First-principles data

formula; symmetry; case; theory; remark; result; lab value
FeCo3Ni; Pmm2; -; HSE06; not the ground state; theoretical band-gap energy 0.00 eV; -
Nb₃Ga₂; P4/mbm; -; HSE03; -; mean density of states in a window of roughly ±0.2 eV centred on EF 0.347 states/eV per atom; -
GaAl4As5; I-4m2; -; r2SCAN; -; harmonic average of the effective mass of holes over crystal directions 0.241 m₀; -
carbon dioxide (CO₂); Pnma; -; HSE06+D3; -; volume per atom 15.3 Å³ per atom; CO2 (Pa-3): volume 14.82 Å³/atom (150 K, diffraction)
Ta2Ni2GeSi; Pmc21; -; HSE06; -; mean density of states in a window of roughly ±0.4 eV centred on EF 0.368 states/eV per atom; -
xenon (Xe); P6₃/mmc; -; rVV10; -; E − E_fcc -0.04 meV atom⁻¹; -
Co₃PdNi₄; C2/m; -; SevenNet-0 (machine-learned potential); -; formation energy per atom 0.07 eV per atom; -
Sr₂RuSnO₆; P4/mmm; -; LDA; doubtful: it includes the strain energy of another functional's geometry; formation energy per atom -2.30 eV per atom; -
Mg₆SeS₂Te₃; P31m; +1% biaxial strain in the (0001) plane; r²SCAN+D4; -; electron effective mass m* 0.25 m₀; -
SnSi5Ge6; C222; -; PET-OMat-S (machine-learned potential); -; bulk modulus B0 66 GPa; -
CaAu₅Si₂; Immm; -; PBEsol; -; volume per atom 18.6 Å³ per atom; -
Zn₃P₂O₈; P1̄; -; N12; -; harmonic average of the effective mass of holes over crystal directions 2.092 m₀; -
UFeGa; P-62m; +2.4% uniaxial strain along [0001]; PBEsol; -; volume per atom 15.7 Å³ per atom; -
Ru₆Al₅Si; Cmmm; -; r2SCAN; -; "mass per unit volume 8.144 g/cm3; ⟨dNN⟩ 2.543 Å; a-axis lattice constant 4.198 Å; b-axis lattice constant 12.60 Å; c-axis length 5.934 Å; average distance from the Si site to its 8 nearest neighbors 2.532 Å"; -
C₄H₅N₃O₂; P1; at 3 GPa; rVV10; doubtful: it relaxed to a cell whose proportions differ from the given one's by over 8%; lowest optical-branch frequency at the BZ center (negative for an imaginary mode) 111.2 cm^-1; -
V₂MoTe₆; C2/m; +0.75% uniaxial strain along [100]; r²SCAN+D3(BJ); -; distance from tellurium to the furthest atom in its first coordination sphere 2.825 Å; -